DFT results

Q: What does LDA give for Sn2ZnO3 in P4/nmm?
A: The atomic volume is 16.2 Å³/atom.

Q: What does LDA give for the magnesium cadmium sulfide MgCdS2 in P3m1?
A: The calculated lowest direct band-gap energy E_dir is 1.713 eV.

Q: What does GGA-PBE give for the aluminum hafnium zirconium carbide Al4HfZrC5 in R3m (-1.6% biaxial strain in the (0001) plane)?
A: The unit-cell parameter a is 3.287 Å, the cell length c is 41.34 Å, the density ρ is 5.635 g/cm³, the average distance from each atom to its closest neighbor is 2.073 Å, the shortest Al–neighbor distance in the first coordination shell is 1.927 Å and the distance from aluminum to the furthest atom in its first coordination sphere is 2.213 Å.

Task: estimate the GGA-PBE result for the strontium nickel germanide SrNi2Ge2 in I4/mmm (+3% uniaxial strain along [001]).
Answer: average transverse strain -0.822 %

Q: What does GW (G0W0 from PBEsol) give for the osmium germanide OsGe in P213 (on the lattice of OsSi)?
A: The calculated electronic band gap is 0.57 eV.

Task: estimate the MACE-MPA-0+D3(BJ) (machine-learned potential) result for WSeTe in P63mc.
Answer: lowest Γ-point phonon frequency excluding acoustic modes (imaginary reported as negative) 20.08 cm⁻¹

Q: What does GGA-PBEsol give for the strontium cobalt iridium oxide Sr3CoIrO6 in R-3c?
A: The DOS within ~0.4 eV of EF is 0.480 states/eV per atom, the spin polarization near the Fermi level is -55.26 % and the largest single-site spin moment (m_max) is 2.612 μ_B.
As measured, it has an ordered moment of 3.6 μB (for Co, 4 K, neutron powder diffraction).

Task: estimate the GGA-PBEsol result for In2AlSb3 in Imm2.
Answer: atomic volume 32.6 Å³/atom

Task: estimate the GGA-PBE result for the indium scandium oxide InScO3 in R32.
Answer: harmonic mean of the directional hole effective masses 1.386 m0

Task: estimate the BLYP result for SnSi3O8 in Pmmm (remark: doubtful: it includes the strain energy of another functional's geometry).
Answer: ΔEf -2.12 eV atom⁻¹

Task: estimate the SevenNet-0 (machine-learned potential) result for Ge3As4 in Fd-3m.
Answer: bulk modulus 66 GPa

Q: What does GFN1-xTB (tight binding) give for Mo3ReS8 in Imm2 (+2.4% uniaxial strain along [100], other dimensions held) (remark: doubtful: it relaxed to a cell whose proportions differ from the given one's by over 8%)?
A: The DOS within ~0.4 eV of EF is 0.226 states/eV per atom, the elastic strain energy is 4.176 meV/atom and the uniaxial stress (tension positive) is 3.061 GPa.

Task: estimate the PET-OMat-S (machine-learned potential) result for Li2AlPTe in P4/mmm.
Answer: C44 19.08 GPa, Poisson's ratio (Hill) 0.278, polycrystalline longitudinal sound velocity 4.603 km/s, polycrystalline transverse sound velocity 2.554 km/s and elastic Debye temperature θD 313.6 K

Q: What does PET-OMat-S (machine-learned potential) give for SiGe in R-3m (+1% uniaxial strain along [11-20])?
A: The atomic volume is 22.1 Å³/atom.

Task: estimate the MACE-MPA-0 (machine-learned potential) result for HfZr2SiO8 in I-4 (+4.5% shear strain between [001] and [100]).
Answer: elastic strain energy 0.197 meV/atom and stress in shear 0.293 GPa

Q: What does GGA-PBE give for the tantalum niobium vanadium oxide TaNb2VO10 in Pm?
A: The ΔEf is -2.58 eV atom⁻¹.

Q: What does SCAN give for fluorite-type CoSi2 in Fm-3m?
A: The lowest Γ-point phonon frequency excluding acoustic modes (imaginary reported as negative) is 326.9 cm⁻¹.

Q: What does HSE give for the lutetium yttrium scandium oxide LuYSc2O6 in R32 (on the lattice of LaYSc2O6)?
A: The calculated electronic band gap is 4.98 eV.

Q: What does LAK give for BaO2 in Pnma (at 4.5 GPa) (remark: doubtful)?
A: The electron effective mass is 2.05 m0.

Task: estimate the r²SCAN result for Ru4BiP in P4mm.
Answer: atomic volume 16.0 Å³/atom

Q: What does r²SCAN give for Th2CeO6 in Immm?
A: The distance from cerium to the furthest atom in its first coordination sphere is 2.390 Å.

Task: estimate the r2SCAN+rVV10 result for the tantalum vanadium oxide TaVO5 in P21/m (at 4.5 GPa).
Answer: calculated lowest direct band-gap energy E_dir 2.042 eV

Q: What does vdW-DF give for Ga4Se3S in P3m1 (+5.4% shear strain between [11-20] and [0001])?
A: The electron effective mass is 0.14 m0.

Q: What does SCAN give for Li6PAs in P-6m2 (+1.5% biaxial strain in the (10-10) plane)?
A: The electron effective mass is 0.31 m0.